Calculated properties

compound & symmetry & system & theory & result & measured \\
\hline
magnesium zirconate (MgZrO3) & C2/m, monoclinic & - & GGA-PBE & density ρ 4.111 g/cc; mean nearest-neighbour (NN) spacing 1.979 Å; a 12.99 Å; unit-cell edge length b 3.385 Å; unit cell dimension c 6.188 Å; β (conventional cell) 103.9 degrees & - \\
AgInO & Cmme, orthorhombic & - & GGA-PBEsol & volume per atom 17.9 Å^3/atom & - \\
CuPt-ordered GaP0.5As0.5 & - & - & B3LYP & calculated bandgap energy 2.15 eV & GaP0.5As0.5 (alloy, F-43m): band gap 2.0 eV (300 K) \\
Sn3Si3N8 & Pm & +2.4% biaxial strain in the (010) plane, other dimensions held & PET-OMat-S (machine-learned potential) & energy relative to the unstrained structure 17.11 meV/atom; mean in-plane stress σ_∥ (positive = tensile) 8.137 GPa & - \\
TiZr2HfO8 & Pmm2, orthorhombic & at a pressure of 2.5 GPa & SevenNet-l3i5+D3(BJ) (machine-learned potential) & volume per atom 10.8 Å^3/atom & - \\
Ta3NbSe10 & P4mm & - & MACE-MPA-0 (machine-learned potential) & E_form -0.27 eV per atom & - \\
niobium phosphide (NbP) & I41md, tetragonal & - & r²SCAN & volume per atom 15.9 Å^3/atom & - \\
MgZnSe2 & P3m1 & - & GW (G0W0 from PBE) & calculated minimum direct band gap 2.894 eV & - \\
C54 titanium disilicide & - & - & revPBE & volume per atom 14.3 Å^3/atom & volume 14.14 Å³/atom (diffraction) \\
ordered W0.25Mo0.75O3 & - & 2D sheet, isotropic in-plane strain of -1% & LDA & calculated bandgap energy 1.33 eV & - \\
bismuth oxyselenide (Bi2O2Se) & I4/mmm, tetragonal & +3% [100]/[001] shear strain & GGA-PBE & mean nearest-neighbour (NN) spacing 2.506 Å; shortest Se–X distance (X in the first shell) 3.254 Å; distance from Se to its farthest first-shell neighbor 3.925 Å & - \\
SnGeBi4Se8 & - & 2D sheet, isotropic in-plane strain of +1.2% & GGA-PBEsol & calculated bandgap energy 0.00 eV & - \\
Sn5MgO6 & P4mm, tetragonal & - & PBE+D3(BJ) & average electron effective mass 0.34 m_e & - \\
WSSe & - & sheet, -0.8% biaxial strain in its plane & Stillinger-Weber (force field) & min. optical phonon freq. at Γ (imag. as negative) 201.6 cm-1 & - \\
MoNb & R-3m, rhombohedral & using the WMo cell parameters & GGA-PBE & calculated bandgap energy 0.00 eV & - \\
Al4C2Sn & R3m, rhombohedral & at a pressure of 8 GPa & LDA & volume per atom 14.0 Å^3/atom & - \\